DFT results

We ran LAK on ReAg₂Cl₆ (rhenium silver chloride) in #148 and found that its maximum spin magnetic moment on a single atom is 2.605 μ_B. We ran DFT-PBEsol on MgMnS₃ (magnesium manganese sulfide) in #148 and found that its maximum spin magnetic moment on a single atom is 2.561 μ_B. When a neutral barium monovacancy in Ba₂PbTiO₆ (barium lead titanium oxide) in #8 (supercell of 30 atoms) is calculated with RPBE, the maximum spin magnetic moment on a single atom is 0.163 μ_B. When a freestanding sheet of rhombohedral chromium(III) bromide (2L) is calculated with DFT (LDA), the maximum spin magnetic moment on a single atom is 3.173 μ_B. When a neutral O vacancy (5-fold site) in YNiO3 in Pnma (40-atom cell) is calculated with DFT-PBE, the maximum spin magnetic moment on a single atom is 0.999 μ_B. When manganese selenophosphate (MnPSe₃) in #148 is calculated with HSEsol (remark: not the ground state), the maximum spin magnetic moment on a single atom is 4.438 μ_B. Experimentally, it has an ordered moment of 4.74 μB (for Mn, 4.2 K, neutron powder diffraction). We ran MS2 on a sheet of VAsBr in P3m1 (1 layer) and found that its maximum spin magnetic moment on a single atom is 1.000 μ_B. When Cs2CuF6 in Fm-3m is calculated with DFT-PBEsol, the maximum spin magnetic moment on a single atom is 0.464 μ_B. We ran PBE+U on europium(II) oxide (EuO) in #225 and found that its maximum spin magnetic moment on a single atom is 6.847 μ_B. Measurements on it find an ordered moment of 6.9 μB (rock salt, for Eu). When neutral antisite aluminum on the arsenic sublattice (site 4 of 6) in Al₇PAs₆ in #160 (supercell of 56 atoms) is calculated with PBE0, the maximum spin magnetic moment on a single atom is 0.193 μ_B. When barium manganese trioxide (BaMnO₃) in #186 is calculated with PW91, the maximum spin magnetic moment on a single atom is 2.718 μ_B. Measurements on BaMnO3 (hexagonal, P63/mmc) find an ordered moment of 3 μB (for Mn, 1.8 K). We ran DFT-PBEsol on RuCo₃Si₄ (ruthenium cobalt silicide) in #146 and found that its maximum spin magnetic moment on a single atom is 0.249 μ_B. When ZnNi₃O₄ (zinc nickel oxide) in #221 is calculated with DFT-HSE06 (remark: not the ground state), the maximum spin magnetic moment on a single atom is 1.725 μ_B. When scandium replacing barium in orthorhombic barium dihydride (on 1 of 8 sublattice sites) is calculated with DFT-r2SCAN, the maximum spin magnetic moment on a single atom is 0.043 μ_B. We ran vdW-DF2 on Co₂NiCl₅Br in #8 and found that its maximum spin magnetic moment on a single atom is 2.548 μ_B. We ran DFT-PBE on neutral antisite silicon on the germanium sublattice in V₆GeSi in #200 (supercell of 32 atoms) and found that its maximum spin magnetic moment on a single atom is 0.057 μ_B. We ran DFT-r2SCAN on a freestanding sheet of manganese diiodide (MnI₂) in #164 (3L) (remark: not the ground state) and found that its maximum spin magnetic moment on a single atom is 4.376 μ_B. We ran DFT-PBE on the (1 1 0) intermetallic IrMn surface in #123 (film 3.7 angstroms in thickness) (remark: doubtful) and found that its maximum spin magnetic moment on a single atom is 3.236 μ_B. We ran DFT-PBEsol on Na₂Mn₂AsSb in #99 and found that its maximum spin magnetic moment on a single atom is 3.444 μ_B. When La₂FeAlO₆ (lanthanum iron aluminum oxide) in #148 is calculated with DFT-PBEsol, the maximum spin magnetic moment on a single atom is 3.771 μ_B. When the (0 0 1) rutile-type chromium(IV) oxide surface (film 5.8 angstroms in thickness) is calculated with DFT-PBEsol, the maximum spin magnetic moment on a single atom is 2.616 μ_B. When vanadium replacing molybdenum in WMoO₆ (tungsten molybdenum oxide) in #103 (on 1 of 4 sublattice sites) is calculated with DFT-r2SCAN, the maximum spin magnetic moment on a single atom is 0.157 μ_B. When Co₂AlO₄ (cobalt aluminum oxide) in #227 is calculated with DFT-PBEsol, the maximum spin magnetic moment on a single atom is 2.793 μ_B. When intermetallic IrRu₂Fe₆Ni₃ in #65 is calculated with DFT-PBE, the maximum spin magnetic moment on a single atom is 2.302 μ_B.